Comparing methods with experiment: volume

### Li2NiW2O8 (P-1)
| source | value | notes |
|---|---|---|
| PBE+U | 10.83 Å³/atom | calculated |
| PBEsol | 10.14 Å³/atom | calculated |
| PET-OMat-S (machine-learned potential) | 10.85 Å³/atom | calculated |
| r2SCAN | 10.24 Å³/atom | calculated |
| MACE-MPA-0 (machine-learned potential) | 11.05 Å³/atom | calculated |
| r2SCAN+U | 10.31 Å³/atom | calculated |
| PBE | 10.58 Å³/atom | calculated |
| experiment | 10.34 Å³/atom | diffraction |

### clinobarylite (BaBe2Si2O7)
| source | value | notes |
|---|---|---|
| r2SCAN | 11.16 Å³/atom | calculated |
| r2SCAN0 | 10.99 Å³/atom | calculated |
| r2SCAN+rVV10 | 11 Å³/atom | calculated |
| experiment | 11.16 Å³/atom | 293 K, diffraction |
| experiment | 11.17 Å³/atom | diffraction |

### K3TbSi2O7 (P63/mcm)
| source | value | notes |
|---|---|---|
| r2SCAN | 15.62 Å³/atom | calculated |
| experiment | 15.61 Å³/atom | diffraction |

### TaNi3 (Pmmn)
| source | value | notes |
|---|---|---|
| HSE06 | 11.95 Å³/atom | calculated |
| PBE | 12.37 Å³/atom | calculated |
| HISS | 11.79 Å³/atom | calculated |
| PET-OMat-S (machine-learned potential) | 12.28 Å³/atom | calculated |
| r2SCAN | 11.99 Å³/atom | calculated |
| MACE-MPA-0 (machine-learned potential) | 12.36 Å³/atom | calculated |
| r2SCAN+rVV10 | 11.88 Å³/atom | calculated |
| LDA | 11.53 Å³/atom | calculated |
| experiment | 12.22 Å³/atom | diffraction |
| experiment | 12.34 Å³/atom | diffraction |

### C5H6BrNO4S (P21/c)
| source | value | notes |
|---|---|---|
| r2SCAN+rVV10 | 11.17 Å³/atom | calculated |
| experiment | 11.81 Å³/atom | 185 K, diffraction |

### NiAs-type VTe
| source | value | notes |
|---|---|---|
| r2SCAN+rVV10 | 22.55 Å³/atom | calculated |
| r2SCANh | 23.39 Å³/atom | calculated |
| HSE06 | 23.23 Å³/atom | calculated |
| r2SCAN | 22.95 Å³/atom | calculated |
| PBE | 21.83 Å³/atom | calculated |
| HSE06+D3 | 21.58 Å³/atom | calculated |
| experiment | 20.61 Å³/atom | diffraction |

### collinsite (Ca2Mg(PO4)2·2H2O)
| source | value | notes |
|---|---|---|
| PBEsol | 9.682 Å³/atom | calculated |
| r2SCAN | 9.72 Å³/atom | calculated |
| r2SCAN+rVV10 | 9.59 Å³/atom | calculated |
| MACE-MPA-0 (machine-learned potential) | 10.2 Å³/atom | calculated |
| HSE06 | 9.84 Å³/atom | calculated |
| experiment | 9.77 Å³/atom | diffraction |

### AgInS2 (R-3m)
| source | value | notes |
|---|---|---|
| SCAN | 19.79 Å³/atom | calculated |
| PBE+D3(BJ) | 19.64 Å³/atom | calculated |
| LDA | 18.53 Å³/atom | calculated |
| vdW-DF2 | 22.56 Å³/atom | calculated |
| WC | 19.51 Å³/atom | calculated |
| HSE06 | 20.06 Å³/atom | calculated |
| PBE | 20.34 Å³/atom | calculated |
| PBEsol | 19.16 Å³/atom | calculated |
| experiment | 19.76 Å³/atom | diffraction |

### K5H(CN2)2 (P4/ncc)
| source | value | notes |
|---|---|---|
| r2SCAN+rVV10 | 18.34 Å³/atom | calculated |
| r2SCAN | 18.77 Å³/atom | calculated |
| experiment | 19.01 Å³/atom | 293 K, diffraction |

### barytocalcite BaCa(CO3)2
| source | value | notes |
|---|---|---|
| MACE-MPA-0 (machine-learned potential) | 13.94 Å³/atom | calculated |
| MACE-MPA-0+D3(BJ) (machine-learned potential) | 13.5 Å³/atom | calculated |
| r2SCAN+rVV10 | 13.08 Å³/atom | calculated |
| PBEsol | 13.13 Å³/atom | calculated |
| HSE06 | 13.54 Å³/atom | calculated |
| PBE | 13.86 Å³/atom | calculated |
| r2SCAN | 13.34 Å³/atom | calculated |
| experiment | 13.32 Å³/atom | diffraction |

### BaU2S5 (P21/c)
| source | value | notes |
|---|---|---|
| r2SCAN | 23.99 Å³/atom | calculated |
| experiment | 23.27 Å³/atom | 100 K, diffraction |

### C8H6Cl2N2 (Pca21)
| source | value | notes |
|---|---|---|
| HSE06+D3 | 11.46 Å³/atom | calculated |
| rVV10 | 11.01 Å³/atom | calculated |
| PET-MAD-S 1.6+D3(BJ) (machine-learned potential) | 11.2 Å³/atom | calculated |
| r2SCAN+D3(BJ) | 11.04 Å³/atom | calculated |
| experiment | 11.31 Å³/atom | 293 K, diffraction |

### LiCu2Si (Fm-3m)
| source | value | notes |
|---|---|---|
| HSE06 | 11.92 Å³/atom | calculated |
| LDA | 11.01 Å³/atom | calculated |
| PET-OMat-S (machine-learned potential) | 11.88 Å³/atom | calculated |
| PBEsol | 11.46 Å³/atom | calculated |
| r2SCAN | 11.58 Å³/atom | calculated |
| MACE-MPA-0 (machine-learned potential) | 11.94 Å³/atom | calculated |
| r2SCAN+rVV10 | 11.5 Å³/atom | calculated |
| PBE | 11.95 Å³/atom | calculated |
| experiment | 12.04 Å³/atom | diffraction |

### C22H22O4 (P-1)
| source | value | notes |
|---|---|---|
| r2SCAN+rVV10 | 8.73 Å³/atom | calculated |
| experiment | 9.62 Å³/atom | 296 K, diffraction |

### Zr3Ni3Sb4 (I-43d)
| source | value | notes |
|---|---|---|
| HSE06 | 18.51 Å³/atom | calculated |
| r2SCANh | 18.63 Å³/atom | calculated |
| HSE06+D3 | 17.6 Å³/atom | calculated |
| PBEsol | 18.31 Å³/atom | calculated |
| PET-OMAD-S (machine-learned potential) | 18.33 Å³/atom | calculated |
| r2SCAN | 18.8 Å³/atom | calculated |
| r2SCAN+rVV10 | 18.6 Å³/atom | calculated |
| PBE | 18.99 Å³/atom | calculated |
| experiment | 18.60 Å³/atom | 295 K, diffraction |

### CsSb (P212121)
| source | value | notes |
|---|---|---|
| r2SCAN+rVV10 | 46.26 Å³/atom | calculated |
| r2SCAN+D3 | 46.7 Å³/atom | calculated |
| experiment | 46.16 Å³/atom | diffraction |